Mg2PbZrO6 [Fm-3m] | GGA-PBEsol | atomic volume: 13.9 A^3/atom
La2FeAlO6 [I4/m] | BLYP (remark: doubtful: it includes the strain energy of another functional's geometry) | formation energy: -2.89 eV per atom
In6PAs5 [P3m1] | GGA-PBEsol | atomic volume: 27.8 A^3/atom
Hf2P2S [P-3m1] | GGA-PBE (remark: doubtful: the gap is so narrow that the bands may be crossed or inverted) | theoretical energy gap: 0.12 eV
NaCl-type silver monochloride, +1.5% uniaxial strain along [110] | LDA | average electron effective mass: 0.25 m0; vs experiment: unstrained AgCl (Fm-3m): electron mass = 0.43 m_e
Ta4WCN4 [P3m1] | PET-OMat-S (machine-learned potential) | formation energy: -0.86 eV per atom
V7SnO12 [P1] | PBE+U | cell length a: 6.534 angstrom | lattice constant b: 6.539 angstrom | c: 6.564 angstrom
CaSeO4 [Cmcm] | GGA-PBEsol (remark: doubtful) | directional harmonic mean hole mass ⟨1/m_h*⟩⁻¹: 3.380 m0
Hf2Au3In3 [Amm2] | GGA-PBEsol | theoretical energy gap: 0.00 eV
HfPtSe2Te2 [P2/m], at 1 GPa | r²SCAN+rVV10 | D(E) averaged from about 0.2 eV below to about 0.2 eV above E_F: 0.180 states/eV per atom
Zn3Ga2O6 [R3m] | LDA | directional harmonic mean hole mass ⟨1/m_h*⟩⁻¹: 0.844 m0
ordered W0.25Mo0.75O3 [Pm], +5.4% shear strain between [100] and [001] | HSEsol | theoretical E_g (direct): 3.602 eV
PbSiGe2 [P-4m2] | PET-OMAD-S (machine-learned potential) (remark: without LO-TO splitting) | highest phonon wavenumber at q = 0 (without LO–TO splitting): 346 cm^-1
HfNiSi [F-43m], -1.5% biaxial strain in the (001) plane | GGA-PBEsol | E(ε) − E(0): 7.680 meV atom⁻¹ | mean in-plane stress (negative in compression): -5.052 GPa
YTlBr4 [Cmmm], +2.25% uniaxial strain along [001] | GGA-PBEsol | cell length a: 10.13 angstrom | lattice constant b: 10.38 angstrom | c: 4.319 angstrom | density: 4.479 g cm⁻³ | mean distance to the closest neighbouring atom: 2.837 angstrom | smallest first-neighbour distance of bromine: 2.716 angstrom
cubic Cs3Sb [Fm-3m], -3% uniaxial strain along [110], other dimensions held | PET-OMat-S (machine-learned potential) | E(ε) − E(0): 2.742 meV atom⁻¹ | stress along the uniaxial loading direction (positive for tension): -0.605 GPa
stannite-type copper manganese tin sulfide, +0.75% biaxial strain in the (001) plane | GGA-PBEsol | D(E) averaged from about 0.2 eV below to about 0.2 eV above E_F: 0.155 states/eV per atom | electron spin polarization in an energy window around E_F: 20.95 % | largest on-site spin moment: 3.902 μ_B | E(ε) − E(0): 0.488 meV atom⁻¹ | mean in-plane stress (negative in compression): 0.579 GPa; vs experiment: unstrained Cu2MnSnS4 (I-42m): ordered moment = 4.28 μB (single crystal, for Mn, 2 K, single-crystal neutron diffraction)
Fe2CoPdNi4 [C2/m] | GGA-PBE | D(E) averaged from about 0.2 eV below to about 0.2 eV above E_F: 0.753 states/eV per atom | electron spin polarization in an energy window around E_F: -59.40 % | largest on-site spin moment: 2.907 μ_B
titanium(IV) oxide [P4_2/nmc], on the lattice of HfO2 | LDA+U | average electron effective mass: 0.82 m0; vs experiment: unstrained TiO2 (anatase, I41/amd): electron mass = 1 m_e (smallest effective mass, slightly oxygen-deficient)
NiAs-type AlAs [P63/mmc] | r²SCAN | theoretical energy gap: 0.00 eV; vs experiment: AlAs (F-43m): band gap = 2.2 eV (0 K)
WMoS3Se [P3m1] | PBE+D3(BJ) | atomic volume: 17.9 A^3/atom
wurtzite gallium mononitride [P6_3mc] | r²SCAN0 | theoretical E_g (direct): 4.230 eV; vs experiment: band gap = 3.4 eV (wurtzite, optical)
MgSnS2 [P4/nmm] | r²SCAN | directional harmonic mean hole mass ⟨1/m_h*⟩⁻¹: 1.173 m0
TaRhCu2 [P4/mmm] | SevenNet-0 (machine-learned potential) | atomic volume: 14.0 A^3/atom